Simulation summary

Crystal & Symmetry & System & Functional & Remark & Result & expt. \\
\hline
MgSn3O4 & P4mm & at 0.5 GPa & SCAN & - & harmonic mean of the directional hole effective masses 0.946 m₀ & - \\
strontium niobium titanium oxide Sr2NbTiO6 & #123 & +0.8% [001] uniaxial strain & GGA-PBE & - & avg. transverse strain εT -0.165 % & - \\
Li6NCl3 & #87 & - & r²SCAN & - & computed minimum vertical band gap 3.117 eV & - \\
VKOF3 & #12 & - & r²SCAN & - & magnetic moment per atom 0.0 μB per atom & - \\
HgCs2PBr6 & #123 & - & GGA-PBEsol & - & electronic density of states near the Fermi level (within about 0.2 eV) 0.124 states/eV per atom & - \\
boron monoarsenide & #194 & - & GFN1-xTB (tight binding) & - & frequency of the lowest Γ-point optical mode (negative values denote imaginary frequencies) -204.9 1/cm & - \\
intermetallic AuSn2 & #61 & +1.5% biaxial strain parallel to (001), zero out-of-plane strain & LDA & - & computed electronic band gap 0.0 eV & unstrained AuSn2 (Pbca): band gap 0 eV (a metal, no gap) \\
hafnium titanium sulfide HfTiS6 & - & two-dimensional (2D) nanosheet, biaxially strained in plane by -2% & GGA-PBEsol & doubtful & VBM depth below vacuum 5.5 eV & - \\
titanium orthosilicate & #31 & - & rigid-ion Morse (force field) & - & frequency of the lowest Γ-point optical mode (negative values denote imaginary frequencies) -34.70 1/cm & - \\
calcium aluminum zirconium oxide CaAl2ZrO6 & #155 & - & rSCAN & - & harmonic mean of the directional hole effective masses 1.002 m₀ & - \\
corundum-type Ta2Mg4O9 & #165 & -1.5% (11-20) biaxial strain & HSE06@PBE & - & computed minimum vertical band gap 6.046 eV & - \\
BiSbSe2Te & #160 & -0.75% (0001) biaxial strain & LDA (VWN) & - & computed minimum vertical band gap 0.286 eV & unstrained BiSbSe2Te (tetradymite solid solution, R-3m): band gap 0.3 eV (77 K, scanning tunneling spectroscopy) \\
manganese iron iridium oxide MnFeIr2O6 & #12 & - & PBE+U & - & V/N 12 Å3/atom & - \\
GeSi2O6 & #5 & +2.4% (001) biaxial strain & SevenNet-l3i5 (machine-learned potential) & - & ΔE vs. the undeformed cell 3.492 meV per atom; avg. in-plane stress (+ = tension) 1.657 GPa & - \\
scandium orthotantalate & #115 & external pressure of 2.5 GPa & LAK & doubtful & conduction-band effective mass 0.73 m₀ & - \\
Hg3S2Se & #156 & external pressure of 3 GPa & revTPSS & - & computed electronic band gap 0.0 eV & - \\
molybdenum monophosphide & #194 & +3% biaxial strain parallel to (10-10), zero out-of-plane strain & r²SCAN & - & electronic density of states near the Fermi level (within about 0.2 eV) 0.433 states/eV per atom & - \\
lead zirconium bromide PbZrBr6 & - & two-dimensional (2D) nanosheet, biaxially strained in plane by -3% & GGA-PBEsol & - & ΔE vs. the undeformed cell 5.500 meV per atom; average in-plane stress (tensile positive) -0.538 N/m & - \\
palladium nickel germanide PdNiGe2 & #31 & +1% [001] uniaxial strain & GGA-PBE & - & electronic density of states near the Fermi level (within about 0.2 eV) 0.341 states/eV per atom; ΔE vs. the undeformed cell 0.494 meV per atom; uniaxial stress (tension positive) 0.908 GPa & - \\
NiPtGeSi & #4 & uniaxial ε_[100] = -2.25%, ε⊥ = 0 & LDA & - & computed electronic band gap 0.0 eV & - \\
vanadium(III) nitride & #194 & +0.5% (0001) biaxial strain & GFN1-xTB (tight binding) & without LO-TO splitting & maximum zone-center phonon frequency (no LO-TO splitting) 452 1/cm & - \\
indium gallium antimonide InGa3Sb4 & #160 & - & GGA-PBE & - & E_form -0.1 eV/atom & - \\
HfLi2TeO6 & #146 & - & revTPSS & - & E_form -2.2 eV/atom & - \\
InGaAl2S6 & Pm & - & r²SCAN & - & computed minimum vertical band gap 1.905 eV & - \\
indium gallium aluminum arsenide InGaAl3As5 & #160 & - & r²SCAN & - & harmonic mean of the directional hole effective masses 0.213 m₀ & - \\
cobalt indium germanide Co6InGe6 & #191 & - & GGA-PBE & - & V/N 14 Å3/atom & - \\
AuB3O6 & C2 & on the lattice of LaB3O6 & vdW-DF2 & - & electronic density of states near the Fermi level (within about 0.2 eV) 0.515 states/eV per atom & - \\
scandium gallium aluminum nitride ScGa2AlN4 & #6 & - & GGA-PBEsol & - & V/N 12 Å3/atom & - \\
HfZrCN & #8 & +3% biaxial strain parallel to (010), zero out-of-plane strain & CHGNet 0.3.0 (machine-learned potential) & - & ΔE vs. the undeformed cell 33.09 meV per atom; avg. in-plane stress (+ = tension) 13.32 GPa & - \\
ZrTiCo2Bi2 & P-4m2 & - & BLYP & doubtful & ε∞ (isotropic average) 23.56; static refractive index n(0) averaged over directions 4.854 & - \\
magnesium zinc oxide Mg2Zn3O5 & #44 & +1.5% (010) biaxial strain & SevenNet-0 (machine-learned potential) & - & V/N 13 Å3/atom & - \\
intermetallic TiTaWCo9 & #156 & - & PET-OMat-S (machine-learned potential) & - & elastic stiffness coefficient c44 106.5 GPa; Poisson's ratio (Voigt–Reuss–Hill average) 0.265; longitudinal sound velocity vl (polycrystalline) 5.830 km/s; shear sound speed (polycrystalline) 3.295 km/s; elastic-constant Debye temperature TD 481.0 K & - \\